Simulation summary

Within PBEsol, Ti3Ni4Ge2Si2 (Immm, no. 71) (under biaxial strain of -1% in the (001) plane) is found to have a density of states within about 0.4 eV of the Fermi energy of 0.560 states/eV per atom, an energy relative to the unstrained structure of 3.697 meV/atom and an average in-plane stress (tensile positive) of -3.896 GPa.

Within PBEsol, CoPt2Ni9 (P-3m1, no. 164) (under biaxial strain of +0.5% in the (0001) plane) is found to have a density of states within about 0.4 eV of the Fermi energy of 1.443 states/eV per atom, a spin polarization around the Fermi energy of -58.83 %, a highest spin moment of any atom of 1.887 μB, an energy relative to the unstrained structure of 0.833 meV/atom and an average in-plane stress (tensile positive) of 2.323 GPa.

Co4PtNi (P-6m2) was studied in HSEsol, where its density of states within about 0.2 eV of the Fermi energy equals 0.291 states/eV per atom, its spin polarization around the Fermi energy equals -15.29 % and its highest spin moment of any atom equals 2.221 μB.

Within LDA, Ca2GeO4 (Ama2, no. 40) is found to have a directional harmonic mean hole mass ⟨1/mh*⟩⁻¹ of 1.125 m₀.

BaSrTi2Sn4O12 (I4mm, no. 107) (under biaxial strain of +2% in the (001) plane) was studied in evGW0@r2SCAN, where its calculated lowest direct bandgap equals 3.708 eV.

C2H9N4O4As (Cc, no. 9) (at a pressure of 1 GPa) was studied in r2SCAN+D3(BJ) (remark: without LO-TO splitting), where its highest Γ-point phonon frequency equals 3558 cm-1.

AgCu5 (P-62m, no. 189) was studied in EAM (force field) (remark: without LO-TO splitting), where its highest Γ-point phonon frequency equals 235 cm-1.

SnCd4S3Se2 (R3m, no. 160) was studied in PBEsol, where its calculated electronic band gap equals 0.6 eV.

Within PBEsol, Mg2GaO4 (I4/mmm) (on the lattice of Mg2AlO4) is found to have a density of states within about 0.2 eV of the Fermi energy of 0.690 states/eV per atom.

MgZnSe2 (P-6m2) (+2% uniaxial strain along [0001]) was studied in PBEsol (remark: without LO-TO splitting), where its highest Γ-point phonon frequency equals 328 cm-1.

Within PBEsol, AgInSe2 (P4_2/m, no. 84) (uniaxial strain ∥ [100]: +0.5%) is found to have an atomic volume of 32 Å3/atom. Experimentally, unstrained AgInSe2 (I-42d) has a volume of 27.27 Å³/atom (diffraction).

Within HSE06, GeSiO3 (Pm-3m, no. 221) (in the unit cell of GeTiO3) is found to have a calculated electronic band gap of 2.5 eV.

Within PBE0@PBE, BaSrZr2O6 (Imm2) (+2% uniaxial strain along [100]) is found to have a calculated electronic band gap of 6.0 eV.

Pb5Si4C3 (Pm, no. 6) (at a pressure of 2 GPa) was studied in LDA, where its calculated electronic band gap equals 0.0 eV.

Within SevenNet-0 (machine-learned potential), Ba6Cu5O15 (R32, no. 155) is found to have an arithmetic mean of the Voigt and Reuss shear moduli of 16.01 GPa, a Hill Young's modulus EH of 45.23 GPa, an elastic stiffness coefficient c11 of 126.3 GPa, an elastic stiffness coefficient c12 of 67.92 GPa, an elastic stiffness coefficient c13 of 58.13 GPa and an elastic stiffness coefficient c33 of 157.7 GPa.

orthorhombic BaSi2 was studied in WC, where its calculated lowest direct bandgap equals 0.917 eV. Measurements on BaSi2 (Pnma) find a smallest direct gap of 1.39 eV (film, 500 nm, 295 K, direct absorption edge from photocurrent spectrum).

Within PBEsol, MnNi3Te2Se2 (Cmm2, no. 35) is found to have a Debye temperature (elastic) of 226.5 K.

NiAgAl3 (Cm, no. 8) (in the unit cell of NiAgIr3) was studied in PBEsol, where its density of states within about 0.2 eV of the Fermi energy equals 0.395 states/eV per atom.

Na2SeS (P6_3mc, no. 186) (under biaxial strain of +0.8% in the (10-10) plane) was studied in DSH, where its calculated lowest direct bandgap equals 2.510 eV.

Ba2TaO4 (I4/mmm, no. 139) (uniaxial strain ∥ [001]: -0.8%) was studied in r²SCAN, where its atomic volume equals 16 Å3/atom.

FrRb2VTe4 (I-42m) was studied in DSH, where its calculated lowest direct bandgap equals 2.547 eV.

WAu (Pm-3m, no. 221) was studied in r²SCAN (remark: without LO-TO splitting), where its highest Γ-point phonon frequency equals 95 cm-1.

Within vdW-DF-cx, a nanosheet of SnGeTe4 (remark: doubtful) is found to have a density of states within about 0.2 eV of the Fermi energy of 0.611 states/eV per atom.

VTa3C3Si (R3m, no. 160) was studied in r²SCAN, where its formation energy from the elements equals -0.5 eV/atom.

Within r²SCAN, chalcopyrite-type ZnSnSb2 (uniaxial strain ∥ [110]: +2.4%) is found to have a lattice parameter a of 6.386 Å, a unit-cell parameter c of 12.53 Å, a D_calc of 5.561 g cm⁻³, a mean NN distance of 2.695 Å, a smallest first-neighbour distance of zinc of 2.648 Å and a distance from Zn to its farthest first-shell neighbor of 2.669 Å. Experimentally, unstrained ZnSnSb2 (chalcopyrite, I-42d) has a = 6.273, c = 12.546 Å (298 K) and a density of 5.752 g/cm³ (X-ray).

WCrSi3C5 (P3m1, no. 156) (in the unit cell of WTiSi3C5) was studied in r²SCAN, where its magnetic moment per atom equals 0.2 μB/atom.

Cd6S5Te (R3, no. 146) (at a pressure of 3 GPa) was studied in PBEsol, where its atomic volume equals 25 Å3/atom.

IrRh6Zn (P4/mmm, no. 123) was studied in PBEsol, where its elastic stiffness coefficient c44 equals 168.9 GPa, its Poisson's ratio (Voigt–Reuss–Hill average) equals 0.277, its vL (polycrystal) equals 5.900 km s⁻¹, its polycrystalline shear wave velocity equals 3.278 km s⁻¹ and its Debye temperature (elastic) equals 456.0 K.

SrLiTeF (P4/nmm, no. 129) was studied in PET-MAD-S 1.6+D3(BJ) (machine-learned potential) (remark: without LO-TO splitting), where its highest Γ-point phonon frequency equals 402 cm-1.

CsCl-type MnPd (under biaxial strain of -1.2% in the (001) plane) was studied in PBEsol (remark: not the ground state), where its D_calc equals 9.242 g cm⁻³, its mean NN distance equals 2.661 Å, its smallest first-neighbour distance of manganese equals 2.661 Å, its distance from Mn to its farthest first-shell neighbor equals 2.661 Å and its out-of-plane strain normal to (001) equals 2.735 %.

Within LDA (VWN), VReFe4 (F-43m) is found to have a density of states within about 0.2 eV of the Fermi energy of 1.651 states/eV per atom, a spin polarization around the Fermi energy of 7.01 % and a highest spin moment of any atom of 1.239 μB.

Within LDA, MnFeCoNi (I-4m2, no. 119) (at a pressure of 12 GPa) is found to have a magnetic moment per atom of 0.7 μB/atom. Experiment gives MnFeCoNi (fcc, Fm-3m) at ambient pressure a saturation moment per atom of 0.19 μB (as-cast, not at 0 K).